First-principles data

DFT-r2SCAN run on Rb3NaZn2F9 [P-3m1] finished: volume = 14.4 Å³ per atom
DFT-r2SCAN run on Y2Ni9Al [Cmmm] finished: volume = 13.5 Å³ per atom
r2SCAN+rVV10 run on Li3NpCl8 [R-3m] finished: volume = 23.3 Å³ per atom
DFT-r2SCAN run on GeO2 [C2/c] finished: volume = 19.1 Å³ per atom; vs experiment: GeO2 (P42/mnm): volume = 9.22 Å³/atom (diffraction)